First-principles data

vanadium sulfide (V5S8) (space group C2/m, No. 12) by optB88-vdW → density of states within about 0.4 eV of the Fermi level 0.663 states/eV per atom, spin polarisation near the Fermi level 17.53 %, largest spin moment on one atom 1.477 μB [lab value: ordered moment = 1.5 μB (for V, neutron diffraction)]